Computed values

MgTi6Al [P-6m2]; GGA-PBE; volume 17.3 Å³/atom
HfN [P63/mmc]; r²SCAN; volume 11.8 Å³/atom; vs expt.: HfN (Fm-3m): volume = 11.53 Å³/atom (diffraction)